Simulation summary

crystal & symmetry & system & experiment & theory & remark & result \\
\hline
WTi3Si2Ge2 & Pm & - & - & rSCAN & - & DOS near E_F (about ±0.2 eV) 0.484 states/eV per atom \\
TiMoTe4 & Pmn2_1, orthorhombic & - & - & r2SCAN+rVV10 & - & DOS near E_F (about ±0.4 eV) 0.522 states/eV per atom \\
SrMgCl4 & P4/mmm, tetragonal & - & - & DFT-PBEsol & - & m_h* (harmonic average over directions) 0.969 m_0 \\
Sn3Ge7 & R3m, rhombohedral & - & - & PET-OMat-S (machine-learned potential) & - & K_0 47 GPa \\
wurtzite InN & P63mc & -1% biaxial strain in the (11-20) plane & unstrained InN (P63mc): volume = 15.39 Å³/atom (diffraction) & SevenNet-l3i5+D3(BJ) (machine-learned potential) & - & volume 15.6 Å3/atom \\
TaNbN2 & Pmmn, orthorhombic & - & - & WC & - & DOS near E_F (about ±0.2 eV) 0.424 states/eV per atom \\
Ge2InGaTe5 & P3m1, trigonal & -2% biaxial strain in the (0001) plane & - & DFT (LDA) & doubtful: the k-mesh, or the interpolation on it, may be too coarse & DOS near E_F (about ±0.2 eV) 0.412 states/eV per atom \\
MnSeTe & P2_1/c, monoclinic & -2.4% uniaxial strain along [001] & - & DFT-PBEsol & - & distance from tellurium to the furthest atom in its first coordination sphere 2.834 Å; average transverse strain 0.290 % \\
VS2 & Imma & - & - & PBE+D3(BJ) & - & a 4.614 Å; unit-cell parameter b 7.178 Å; cell parameter along the c axis 10.39 Å; theoretical density 2.220 g/cm3; average nearest-neighbor distance ⟨d_NN⟩ 2.209 Å; d_min(V–any atom) 2.167 Å \\
YCd4BiO4 & P4/mmm, tetragonal & - & - & DFT (LDA) & - & VRH shear modulus G 26.41 GPa; Hill-averaged Young's modulus 72.12 GPa; single-crystal elastic constant C11 136.9 GPa; single-crystal elastic constant C12 98.11 GPa; single-crystal elastic constant C13 59.91 GPa; single-crystal elastic constant C33 111.2 GPa \\
Co2FeSi & Fm-3m, cubic & - & - & LAK & doubtful & DOS near E_F (about ±0.2 eV) 0.143 states/eV per atom; spin polarization P close to the Fermi level 99.59 % \\
BaZrO2Se & P4/mmm, tetragonal & - & - & DFT-PBE & - & calculated minimum vertical band gap 2.004 eV \\
Co3Cu2 & C2/m, monoclinic & +0.8% biaxial strain in the (100) plane & - & AM05 & - & calculated electronic band gap 0.00 eV \\
Te2MoO9 & P4/mmm & at 7.5 GPa & - & MACE-MPA-0 (machine-learned potential) & - & volume 13.5 Å3/atom \\
GaAlP2 & Cm, monoclinic & +1.2% uniaxial strain along [010] & - & DFT-r2SCAN & - & m_h* (harmonic average over directions) 0.382 m_0; strain energy 1.328 meV per atom; tension-positive uniaxial stress 1.736 GPa \\
In2Ga2AlN5 & R3m & +2% uniaxial strain along [11-20] & - & DFT (LDA) & - & average transverse strain -0.483 % \\
WTiGe2 & Pmm2 & - & - & DFT-r2SCAN & - & formation energy -0.10 eV atom⁻¹ \\
Cs3CoBr5 & I4/mcm, tetragonal & - & - & rSCAN & - & highest spin moment of any atom 2.460 μ_B \\
MnS & P6_3/mmc, hexagonal & - & MnS (α, Fm-3m): ordered moment = 5 μB (for Mn, 4.2 K) & DFT-PBE & - & highest spin moment of any atom 3.934 μ_B \\
Sr3MnSi5O14 & P321 & - & - & PBE+U & - & formation energy -3.24 eV atom⁻¹ \\
HfNbCN & R3m, rhombohedral & -1% uniaxial strain along [0001] & - & DFT-r2SCAN & - & DOS near E_F (about ±0.2 eV) 0.324 states/eV per atom; mean carrier speed at the Fermi energy 6.751 10⁵ m/s \\
Zn5S4Te & I-4m2, tetragonal & - & - & LAK & - & calculated minimum vertical band gap 2.101 eV \\
ZrSi2CGe2 & P3m1, trigonal & - & - & RPBE & - & DOS near E_F (about ±0.2 eV) 0.437 states/eV per atom \\
TiSiO4 & C2 & - & - & DFT-PBE & - & theoretical density 1.853 g/cm3; average nearest-neighbor distance ⟨d_NN⟩ 1.674 Å; a 5.628 Å; unit-cell parameter b 9.749 Å; cell parameter along the c axis 9.142 Å; angle β between the conventional lattice vectors a and c 90.01 ° \\
Cd3S2Se & P3m1 & - & - & DFT-PBEsol & - & theoretical density 5.130 g/cm3; average nearest-neighbor distance ⟨d_NN⟩ 2.543 Å; a 4.183 Å; cell parameter along the c axis 20.52 Å; mean distance between the cadmium site and the 4 closest atoms 2.564 Å \\
HfWN2 & P-6m2, hexagonal & +3% uniaxial strain along [1-100], other dimensions held & - & DFT-r2SCAN & - & DOS near E_F (about ±0.2 eV) 0.322 states/eV per atom; strain energy 11.04 meV per atom; tension-positive uniaxial stress 10.46 GPa \\
cubic ReO3 & Pm-3m & started as Im-3 & - & DFT-r2SCAN & - & DOS near E_F (about ±0.4 eV) 0.224 states/eV per atom; relative energy vs. the Pm-3m polymorph -8.99 meV per atom \\
NiAg & R-3m & +1.5% uniaxial strain along [0001], other dimensions held & - & DFT-PBEsol & - & calculated electronic band gap 0.00 eV \\
KScZr2O6 & P4/mmm, tetragonal & - & - & DFT-PBEsol & - & volume 13.4 Å3/atom \\
Fe3PtNi8 & C2/m & - & - & DFT-r2SCAN & - & DOS near E_F (about ±0.4 eV) 0.592 states/eV per atom; spin polarization P close to the Fermi level -51.29 %; highest spin moment of any atom 3.203 μ_B \\
ilmenite-type CoMnO3 & - & -3% uniaxial strain along [0001] & - & PET-OMat-S (machine-learned potential) & - & volume 10.0 Å3/atom \\
SnZrTi2O8 & Pmm2, orthorhombic & - & - & RPBE & - & calculated electronic band gap 2.37 eV \\